- c-Zr3N4 in I-43d: DD-r²SCANH with spin-orbit coupling calculated band gap 1.50 eV [experiment: band gap = 1.6 eV (cubic (c-Zr3N4))]
- triclinic AsIn15IrO64V15 in P1, triclinic: HSE06 hybrid DFT calculated band gap 1.74 eV
- orthorhombic B6NaSi in Cmce, orthorhombic: DD-r²SCANH calculated band gap 3.02 eV
- rhombohedral HgTiO3 (mercury titanate) in R-3, rhombohedral: HSE06 hybrid DFT calculated band gap 3.00 eV
- orthorhombic BaGeN8Si5 in Pmn2_1, orthorhombic: HSE06 hybrid DFT calculated band gap 4.61 eV
- monoclinic In2KS4Sc3Se2 in C2/m, monoclinic: HSE06 hybrid DFT calculated band gap 1.47 eV
- trigonal As2LaNa3 in P-3m1, trigonal: r2SCAN meta-GGA calculated band gap 1.32 eV
- orthorhombic cadmium diphosphide: HSE06 hybrid DFT calculated band gap 2.11 eV [experiment: CdP2 (phase not stated): band gap = 1.93 eV (approximate)]
- Sn2TeI2 in R-3m: QSGW calculated band gap 1.63 eV
- orthorhombic Ca3O7Sn2 in Cmc2_1, orthorhombic: HSE06 hybrid DFT calculated band gap 4.45 eV
- orthorhombic MgPRu in Pnma, orthorhombic: HSE06 hybrid DFT calculated band gap 0.00 eV
- monoclinic Se2Te in C2, monoclinic: r²SCAN+rVV10 calculated band gap 0.74 eV
- orthorhombic germanium monosulfide: HSE06 hybrid DFT calculated band gap 1.01 eV [experiment: band gap = 1.59 eV (single crystal, room-temperature absorption)]
- orthorhombic Al2S4Sn in Pnna, orthorhombic: r²SCAN+rVV10 calculated band gap 1.95 eV
- monoclinic As8GdIn23Se24 in Cm, monoclinic: HSE06 hybrid DFT calculated band gap 0.96 eV
- monoclinic Bi3Mn2S7SbSe in P2_1/m, monoclinic: HSE06 hybrid DFT calculated band gap 1.63 eV
- orthorhombic AsInTeZn in Pmn2_1, orthorhombic: r²SCAN+rVV10 calculated band gap 0.84 eV
- monoclinic Cd5O6Zn in C2/m, monoclinic: DD-r²SCANH with spin-orbit coupling calculated band gap 1.49 eV [experiment: Cd5O6Zn (alloy, Fm-3m): optical gap = 2.88 eV (film, optical absorption)]
- cubic Ga5O12Tl3 in Ia-3d, cubic: HSE06 hybrid DFT calculated band gap 2.01 eV
- monoclinic HfTiO4 (hafnium titanate) in C2/c, monoclinic: HSE06 hybrid DFT calculated band gap 4.83 eV [experiment: HfTiO4 (orthorhombic, Pbcn): optical gap = 3.42 eV (film, annealed, indirect allowed transition, XPS Hf:Ti 0.38:0.62, optical absorption)]
- orthorhombic Al2CuN4P in Pmn2_1, orthorhombic: DD-RSH-CAM with spin-orbit coupling calculated band gap 4.88 eV
- hexagonal Ca2SeTe in P6_3/mmc, hexagonal: r²SCAN+rVV10 calculated band gap 1.87 eV
- Mg2TeS in Pnma: HSE06 hybrid DFT calculated band gap 2.61 eV
- orthorhombic Mn3Pd2 in Cmcm, orthorhombic: r²SCAN+rVV10 calculated band gap 0.00 eV
- trigonal BaHLuO2 in P3_1, trigonal: r2SCAN meta-GGA calculated band gap 3.91 eV
- Sc2WO6 in C2/c: HSE06 hybrid DFT calculated band gap 3.97 eV
- orthorhombic NbO6RbTe in Imma, orthorhombic: r2SCAN meta-GGA calculated band gap 3.08 eV
- cubic As3Ga4Sb in P-43m, cubic: HSE06 hybrid DFT calculated band gap 0.83 eV [experiment: GaAs0.75Sb0.25 (alloy, F-43m): band gap = 1.08 eV (film, 300 K, photoemission)]
- monoclinic MgMoO5Zn in C2/m, monoclinic: HSE06 hybrid DFT calculated band gap 4.09 eV
- rhombohedral BiCaIMg in R-3m, rhombohedral: r²SCAN+rVV10 calculated band gap 1.69 eV
- orthorhombic B6GeSi in Imma, orthorhombic: DD-RSH-CAM with spin-orbit coupling calculated band gap 2.22 eV
- Cs30CdGe32 in P2: HSEsol calculated band gap 1.47 eV